ordered Sn0.5Si0.5O2 in Cmmm, +1.5% (010) biaxial strain by PBE => volume per atom 10.5 Å3/atom
BiFeO3 in R3c, -0.5% biaxial strain in the (0001) plane by PBEsol (remark: not the ground state) => volume per atom 11.4 Å3/atom; vs expt.: unstrained BiFeO3 (R3c): volume = 12.40 Å³/atom (10 K, diffraction)
W3VGe4Si4 in Imm2 by revTPSS => volume per atom 13.9 Å3/atom
WCS in C2/m, P = 7.5 GPa by r2SCAN => volume per atom 11.5 Å3/atom
beta-germanium nitride in P6_3/m by PBE => volume per atom 13.0 Å3/atom
Ni2KP4 in Fddd by PBE => volume per atom 17.1 Å3/atom
Cd3SeTe2 in Imm2, +0.75% (010) biaxial strain by r2SCAN => volume per atom 33.3 Å3/atom
RhMn3N in Pm-3m, P = 12 GPa by r2SCAN => volume per atom 10.0 Å3/atom
AlGaNP in P3m1 by r2SCAN => volume per atom 15.1 Å3/atom
NbWAl10 in P312, -1.5% biaxial strain in the (0001) plane by PBE => volume per atom 15.6 Å3/atom
zinc arsenide in Pn-3m, P = 6 GPa by PET-OMAD-S (machine-learned potential) => volume per atom 18.6 Å3/atom; vs expt.: Zn3As2 (Pn-3m) at ambient pressure: volume = 19.61 Å³/atom (diffraction)
GaInYP3 in C2/m by PBEsol => volume per atom 19.9 Å3/atom
ordered Hf0.2Zr0.8O2 in I4/m, +1.5% (001) biaxial strain by PBEsol => volume per atom 11.0 Å3/atom
LaCsNF in R3m, uniaxially strained by +1.5% along [11-20] by PBE+D3(BJ) => volume per atom 22.8 Å3/atom
ReMoS2Se2 in P3m1 by LDA => volume per atom 17.8 Å3/atom
CuCr2S4 in P2/m by PBE => volume per atom 16.6 Å3/atom; vs expt.: CuCr2S4 (Fd-3m): volume = 16.88 Å³/atom (diffraction)
Mg4Hf2SiGeN8 in P1 by SevenNet-l3i5 (machine-learned potential) => volume per atom 13.0 Å3/atom
sodium oxide in Pnma, uniaxially strained by +1% along [100] by PBE => volume per atom 13.8 Å3/atom; vs expt.: unstrained Na2O (Fm-3m): volume = 14.25 Å³/atom (diffraction)
Pt2Ni2SiGe3 in Pm by revTPSS => volume per atom 14.3 Å3/atom
Al5Y3N8 in Cmm2 by LDA => volume per atom 10.5 Å3/atom
high quartz (silica), uniaxially strained by +2% along [11-20] by PET-OMAD-S (machine-learned potential) => volume per atom 13.9 Å3/atom; vs expt.: unstrained SiO2 (P6222): volume = 13.23 Å³/atom (diffraction)
PbRu3O8 in C2/m, -1% uniaxial strain along [001] by MACE-MPA-0 (machine-learned potential) => volume per atom 11.9 Å3/atom
TiYGe in P4/nmm, -2.4% (001) biaxial strain by PBEsol => volume per atom 19.7 Å3/atom; vs expt.: unstrained TiYGe (P4/nmm): volume = 20.85 Å³/atom (diffraction)
Sn2NiCo in Pnnm by PET-OMat-S (machine-learned potential) => volume per atom 17.3 Å3/atom
Cr2LaKO6 in P4/mmm, P = 4 GPa by PET-OMat-S (machine-learned potential) => volume per atom 11.4 Å3/atom
ordered Hg0.5Zn0.5Te in Pmn2_1 by rev-vdW-DF2 => volume per atom 36.2 Å3/atom
TiZrCa2O6 in P4/mmm by SevenNet-l3i5 (machine-learned potential) => volume per atom 13.2 Å3/atom
Ga2In3N3As2 in Imm2 by PBEsol => volume per atom 17.8 Å3/atom
wurtzite beryllium oxide, uniaxially strained by -0.8% along [0001] by PBEsol+D3(BJ) => volume per atom 6.8 Å3/atom; vs expt.: unstrained BeO (P63mc): volume = 6.90 Å³/atom (diffraction)
CoAgTe4 in P2/m by rev-vdW-DF2 => volume per atom 24.8 Å3/atom
tantalum(V) nitride in Imm2, +3% (001) biaxial strain by LDA => volume per atom 11.7 Å3/atom; vs expt.: unstrained Ta3N5 (Cmcm): volume = 12.82 Å³/atom (diffraction)
WNbTa2C4 in P-6m2 by r2SCAN => volume per atom 11.3 Å3/atom